First-principles data

| Crystal | Symmetry | System | Functional | Computed bandgap [eV] | measured |
|---|---|---|---|---|---|
| SrMg2Bi2 | P-3m1 | - | GW (G0W0@PBE) | 1.10 | - |
| LuPt3 | #221 | cell parameters taken from ScPt3 | PBEsol | 0.00 | - |
| c-boron nitride | - | P = 10 GPa | PW91 | 4.57 | BN (zincblende, F-43m) at ambient pressure: band gap = 6.4 eV (300 K) |
| CsLaS2 | #166 | - | HSE03 | 3.09 | - |
| hexagonal diamond elemental silicon | - | applied [1-100]–[11-20] shear of +2.25% | HSE06@PBE | 0.70 | unstrained Si (4-layer polytype, P63/mmc): band gap = 1.2 eV (optical transmission) |
| orthorhombic silicon(IV) sulfide | #72 | - | LDA (VWN) | 2.40 | - |
| CdLa | #166 | - | r²SCAN | 0.00 | - |
| rhombohedral perovskite lanthanum aluminium oxide | - | P = 12 GPa | r²SCAN | 4.31 | LaAlO3 (perovskite, R-3c) at ambient pressure: band gap = 5.6 eV |